Calculated properties

Within GGA-PBE, the NbTaLi₂O₆ (112̄0) surface [No. 148] (10.3 Å thick layer) is found to have a calculated bandgap energy of 3.17 eV. Within r²SCAN, CoSc₃C₄ [No. 71] is found to have a ΔEf of -0.60 eV/atom. Measurements on In0.5Ga1.5O3 (alloy, monoclinic beta-Ga2O3 type (dominant), C2/m) find a band gap of 4.55 eV (film). InGa3O6 [R3] was studied in HSE06@PBE, where its calculated bandgap energy equals 3.39 eV. Within r²SCAN, NbTaLu₂O₈ [No. 3] is found to have a mean nearest-neighbour (NN) distance of lutetium for a coordination number of 8 of 2.330 Å. Within PBE+D3(BJ), the Al₂GaAs₃ (1 0 0) surface [No. 44] (4.1 Å thick layer) is found to have an ionization energy of 5.49 eV. A neutral nitrogen interstitial defect (Nᵢ) in tungsten [No. 229] (32-atom host supercell, chemical potentials taken from the elemental phases) was studied in rev-vdW-DF2 (remark: doubtful: it includes the strain energy of another functional's geometry), where its E_form equals 0.64 eV. Within r²SCAN, SrBaO₄ [No. 31] is found to have a hole eff. mass (directional harmonic avg.) of 2.323 m_e. Within GGA-PBE, Ga₂FeMnF₁₀ [No. 12] is found to have a largest on-site spin moment of 4.066 μB. Measurements on the (110) surface of ZnS (F-43m) find an ionisation energy of 7.5 eV ((110) face, photoemission). Within GGA-PBEsol, the (110) surface of zinc-blende ZnS [F-43m] (15.1 Å film) is found to have an ionization energy of 6.03 eV. Within HSEsol, In₆PAs₅ [No. 8] is found to have a calculated largest Eg near the Fermi energy of 0.442 eV and a calculated energy gap between occupied and unoccupied states of 0.442 eV. Within DFT-LDA, GaSc₃In₂N₆ [No. 8] (remark: doubtful: it includes the strain energy of another functional's geometry) is found to have a ΔEf of -1.18 eV/atom. HfSrSb₂ [No. 166] was studied in r2SCAN+rVV10, where its N(E) within ~0.4 eV of EF equals 0.203 states/eV per atom. Within GGA-PBE, a neutral vacancy on the nickel sublattice (VNi) in NiRu₃ [No. 187] (biaxially strained by +1% in the (0001) plane, cell of 36 atoms) is found to have a mean radial displacement of the defect's first coordination shell (positive outward) of -0.005 Å and a maximum atomic displacement in the host lattice of 0.023 Å. the SiGe (101̄0) surface [No. 186] (H-passivated thin film, t = 13.6 Å) was studied in r²SCAN, where its CBM depth below vacuum equals 3.64 eV. SrBa [No. 221] was studied in GGA-PBE, where its N(E) within ~0.4 eV of EF equals 1.516 states/eV per atom, its Hill-averaged shear modulus GH equals 5.47 GPa, its Hill Young's modulus EH equals 13.86 GPa, its alloy formation energy referenced to the Im3̄m phases of strontium and barium equals 1.334 meV atom⁻¹, its Poisson's ratio (Hill) equals 0.266 and its longitudinal sound velocity vl (polycrystalline) equals 2.327 km/s. Within PET-OMat-S (machine-learned potential), silicon at a substitutional site (SiAg) in fcc silver (on 1 of 27 sublattice sites) is found to have a ΔE_sub of 0.58 eV. NbTiCN [No. 119] was studied in r²SCAN, where its N(E) within ~0.4 eV of EF equals 0.334 states/eV per atom. A zinc-for-indium substitution (ZnIn) in InZr₂C MAX phase (25% Zn-doped) was studied in r²SCAN, where its N(E) within ~0.4 eV of EF equals 0.411 states/eV per atom. the WTiC (112̄0) surface [No. 156] (6.0 Å thick layer) was studied in GGA-PBE, where its N(E) within ~0.2 eV of EF equals 0.868 states/eV per atom. Within r2SCAN+rVV10, a neutral fluorine interstitial defect (Fᵢ) in ZnCdMg₂O₄ [No. 123] (32-atom host supercell, chemical potentials taken from the elemental phases) is found to have an E_form of -0.24 eV. Nb₂CN [No. 123] was studied in GGA-PBE (remark: doubtful: it includes the strain energy of another functional's geometry), where its ΔEf equals -0.78 eV/atom. Within GGA-PBEsol, Re3N [Amm2] (under +3% of biaxial strain in the (11-20) plane) is found to have a unit-cell edge length a of 7.321 Å, a b of 2.750 Å and a lattice constant c of 5.008 Å. Within GGA-PBE, a (0001) thin film of niobium disilicide (around 13 angstroms thick, outermost niobium swapped out for tantalum) is found to have a ⟨dNN⟩ of 2.599 Å, a thickness t measured between outermost atomic centres of 11.20 Å and a nearest-neighbour distance from a substitution site to the rest of the slab of 2.549 Å. The (001) surface of Ti2C [Fd-3m] (6.5 Å film) was studied in SevenNet-0 (machine-learned potential), where its specific surface energy equals 1.80 J m⁻².